Calculated properties

triclinic K3ZnF6 [P-1], -3% (001) biaxial strain by PET-MAD-S 1.6 (machine-learned potential) (remark: without LO-TO splitting) => highest zone-center phonon 492 cm⁻¹
monoclinic Ga2Al2P3Sb [C2] by PET-OMAD-S (machine-learned potential) => bulk modulus 72 GPa
tetragonal Ti2Rh [I4/mmm], [001] axis strained uniaxially by -3% by GGA-PBEsol => volume 14.7 Å³ per atom
tetragonal CuGa3P2Te2 [P-4m2] by r²SCAN => calculated smallest direct gap 0.573 eV
D022 VPt3, [110] axis strained uniaxially by -0.75% by r²SCAN => lowest optical phonon at the zone centre (negative if imaginary) 109.0 cm⁻¹
orthorhombic MgTa2O6 [Imm2] by LDA (remark: doubtful: it includes the strain energy of another functional's geometry) => formation energy -3.15 eV per atom
trigonal VPtS3Te [P3m1] by LDA => magnetic moment 0.18 μB per atom
orthorhombic CoSiO3 [Pmma] by HSE => largest spin moment on one atom 2.655 μB
monoclinic SbGa3Se4Te2 [Cm] by HSE => calculated smallest direct gap 1.849 eV
orthorhombic ScNi2In [Immm] by r2SCAN+rVV10 => volume 14.9 Å³ per atom
orthorhombic LaLuPt2 [Amm2] by HSE => bulk modulus 98 GPa
rhombohedral Hg2Zn3S3Te2 [R3m] by HISS => volume 25.2 Å³ per atom
cubic Ag3VTe4 [P-43m] by PBEsol+DMFT => largest lasting moment of a d shell in the paramagnet 0.173 μB, largest instantaneous moment of a d shell 1.861 μB
triclinic NaAlP2SeS5 [P1] by r2SCAN+D3(BJ) (remark: doubtful) => hole mass (harmonic mean over directions) 1.404 m_e
tetragonal SrCu2O2 [I41/amd], [001] axis strained uniaxially by +2% by GGA-PBEsol => energy relative to the unstrained cell 2.411 meV/atom, uniaxial stress, positive in tension 2.681 GPa
SrIn3 [R-3m] by GGA-PBEsol => volume 29.3 Å³ per atom
monoclinic HfSn2Se6 [C2/m] by r2SCAN+rVV10 => lowest optical phonon at the zone centre (negative if imaginary) 28.20 cm⁻¹
monoclinic GaAl2NAs2 [Cm] by HSE12 => calculated band gap 0.00 eV
trigonal GaAl3N4 [P3m1], at a pressure of 15 GPa by r²SCAN (remark: without LO-TO splitting) => highest zone-center phonon 892 cm⁻¹
monoclinic HfZr2SSe5 [Cm] by MS1 (remark: doubtful) => electron effective mass 0.52 electron masses
monoclinic Ga2AlAsS3 [Cm] by MGGAC => calculated smallest direct gap 1.897 eV
orthorhombic Y2TiIn2 [Immm] by TM (remark: doubtful: it includes the strain energy of another functional's geometry) => formation energy -0.30 eV per atom
Li3VSe4 [P-43m] by HSE => volume 29.8 Å³ per atom
monoclinic HgZnCdSe3 [Cc] by TPSSh => calculated band gap 0.95 eV
A15 Fe by r²SCAN => lowest optical phonon at the zone centre (negative if imaginary) 107.4 cm⁻¹
tetragonal PtGaSi [P4/nmm] by optB86b-vdW => density of states within about 0.2 eV of the Fermi level 0.331 states/eV per atom
monoclinic SiO2 [C2], -1.6% (010) biaxial strain by HISS => volume 15.1 Å³ per atom; vs measured: unstrained SiO2 (P3221): volume = 12.55 Å³/atom (diffraction)
tetragonal Sr2TaO4 [I4/mmm], at a pressure of 2 GPa by HSE => volume 14.3 Å³ per atom
rhombohedral Hf5Ga2C3 [R-3m] by HSE => density of states within about 0.2 eV of the Fermi level 0.211 states/eV per atom
Sn2GeSi5 [Pmm2] by HISS => electron effective mass 0.27 electron masses
rhombohedral KLuTe2 [R-3m] by PET-OMAD-S+D3(BJ) (machine-learned potential) => shear modulus (Hill average) 18.07 GPa, Young's modulus (Hill average) 46.36 GPa, elastic constant C11 58.71 GPa, elastic constant C12 22.82 GPa, elastic constant C13 26.42 GPa, elastic constant C33 51.71 GPa
rhombohedral In4NP2As [R3m] by GGA-PBEsol => density of states within about 0.2 eV of the Fermi level 0.085 states/eV per atom, shear modulus (Hill average) 27.94 GPa, Young's modulus (Hill average) 73.98 GPa, elastic constant C11 107.9 GPa, elastic constant C12 49.38 GPa, elastic constant C13 45.48 GPa